At the SevenNet-0 (machine-learned potential) level, hexagonal ordered EuCuSi0.5Ge0.5 in P-6m2, #187 shows a lowest optical phonon at the zone centre (negative if imaginary) of 61.82 cm⁻¹.
According to DFT (r2SCAN), orthorhombic ordered NaBr0.25Cl0.75 in Amm2, #38 has a mean electron mass of 0.48 electron masses.
At the hybrid DFT (HSE06) level, cubic Y2PdAg in Fm-3m, #225 shows a lowest optical phonon at the zone centre (negative if imaginary) of 53.01 cm⁻¹.
According to DFT (r2SCAN), tetragonal W4C3 in I4/mmm, #139 has a density of states within about 0.2 eV of the Fermi level of 0.369 states/eV per atom.
At the B1WC level, trigonal MgBe2As2 in P-3m1, #164 shows a volume of 15.6 Å³ per atom.
According to DFT (PBEsol), tetragonal ordered CdGe0.5Si0.5N2 in I-4, #82 has a mean electron mass of 0.21 electron masses.
According to DFT (LDA), Br3F in Cmc21 (remark: without LO-TO splitting) has a top optical phonon of 369 cm⁻¹.
At the PET-OMat-S (machine-learned potential) level, tetragonal Ba2Li2CoO2Se2 in I4/mmm, #139 (remark: doubtful: it relaxed to a cell whose proportions differ from the given one's by over 8%) shows an elastic constant C44 of 37.48 GPa, a Poisson's ratio (Hill average) of 0.256, a longitudinal speed of sound in a polycrystal of 4.489 km/s, a transverse speed of sound in a polycrystal of 2.571 km/s and an elastic Debye temperature of 315.0 K.
According to DFT (r2SCAN), YCuP2 in I-4m2 has a density of states within about 0.2 eV of the Fermi level of 0.208 states/eV per atom and a mean Fermi velocity of 4.871 10⁵ m/s.
At the PET-OMat-S (machine-learned potential) level, trigonal TiW2CN2 in P3m1, #156 (remark: without LO-TO splitting) shows a top optical phonon of 704 cm⁻¹.
At the HSE06+D3(BJ) level, monoclinic Re3S3SeTe2 in Cm, #8 shows a net moment of 0.11 μB per atom.
At the HSE06+BSE level, trigonal TlCdInCl6 in P312, #149 shows a binding energy of the lowest direct exciton of 1.042 eV, an energy of the lowest bright exciton of 3.507 eV and a refractive index at 589 nm with excitons of 2.001.
According to DFT (r2SCAN), tetragonal Sc2B3N5 in I-4m2, #119 (at a pressure of 2 GPa) has a lattice constant a of 2.817 Å, a lattice constant c of 21.75 Å, a density of 3.700 g/cm³, a mean distance to the nearest neighbour of 1.750 Å and a mean distance from the Sc site to its 4 nearest neighbours of 2.012 Å.
At the DFT (PBEsol) level, tetragonal Hf4CoAg in P4/mmm, #123 (remark: without LO-TO splitting) shows a top optical phonon of 178 cm⁻¹.
According to DFT (PBEsol), trigonal TlScCdF6 in P312, #149 has a volume of 18.3 Å³ per atom.
According to mTASK, tetragonal CdInAlTe4 in I-4, #82 has a hole mass (harmonic mean over directions) of 0.365 m_e.
According to MACE-MPA-0 (machine-learned potential), tetragonal K2NaAuO in P4/mmm, #123 (remark: without LO-TO splitting) has a top optical phonon of 375 cm⁻¹.
According to TM, tetragonal AlGaS5 in I-4, #82 has a volume of 19.8 Å³ per atom.
According to DFT (LDA), tetragonal BaHfN2 in I-42d, #122 has a volume of 18.1 Å³ per atom.
According to MACE-MPA-0 (machine-learned potential), monoclinic LuScNb2O8 in Cm, #8 (keeping the LuAlNb2O8 lattice) (remark: without LO-TO splitting) has a top optical phonon of 897 cm⁻¹.
At the PET-OMat-S (machine-learned potential) level, hexagonal KSe in P6_3/mmc, #194 shows a lowest optical phonon at the zone centre (negative if imaginary) of 41.37 cm⁻¹.
According to SCAN, InGa2P2As in I-4m2 (remark: doubtful: it includes the strain energy of another functional's geometry) has an energy of formation of -0.37 eV per atom.
According to SevenNet-0 (machine-learned potential), cubic ScIrCoGa in F-43m, #216 has a shear modulus (Hill average) of 24.31 GPa, a Young's modulus (Hill average) of 69.58 GPa, an elastic constant C11 of 182.3 GPa, an elastic constant C12 of 160.7 GPa, an elastic constant C44 of 41.46 GPa and a Poisson's ratio (Hill average) of 0.431.
According to hybrid DFT (HSE06), orthorhombic ordered Sn0.2Si0.8 in Imm2, #44 (keeping the GeSi4 lattice) has a calculated band gap of 0.60 eV.
According to AM05, Sr2Y in R-3m has an energy of formation of 0.19 eV per atom.
At the HSE06+D3 level, rhombohedral HfS2 in R-3m, #166 (at a pressure of 1.5 GPa) shows a calculated smallest direct gap of 2.851 eV.
At the MACE-MPA-0 (machine-learned potential) level, Sr2NbO4 in I4/mmm shows an elastic constant C44 of 41.13 GPa, a Poisson's ratio (Hill average) of 0.311, a longitudinal speed of sound in a polycrystal of 5.947 km/s, a transverse speed of sound in a polycrystal of 3.115 km/s and an elastic Debye temperature of 420.6 K.
At the PBE0 level, orthorhombic ordered MgZn0.5Cd0.5HfO4 in Imm2, #44 (keeping the Mg2ZnCdPt2O8 lattice) (remark: without LO-TO splitting) shows a top optical phonon of 750 cm⁻¹.
At the rigid-ion Morse (force field) level, rutile-type ZrO2 in P42/mnm shows a volume of 12.8 Å³ per atom. As measured, ZrO2 (P21/c) has a volume of 11.74 Å³/atom (diffraction).
According to r²SCAN+D4, trigonal Ca3S2Se in P-3m1, #164 has a hole mass (harmonic mean over directions) of 0.536 m_e.
At the DFT (PBEsol) level, orthorhombic Ag2TiSe3 in Imm2, #44 (remark: without LO-TO splitting) shows a top optical phonon of 334 cm⁻¹.
According to MACE-MPA-0 (machine-learned potential), trigonal RbSrTlCl6 in P312, #149 has an elastic constant C44 of 2.97 GPa, a Poisson's ratio (Hill average) of 0.320, a longitudinal speed of sound in a polycrystal of 2.195 km/s, a transverse speed of sound in a polycrystal of 1.130 km/s and an elastic Debye temperature of 112.6 K.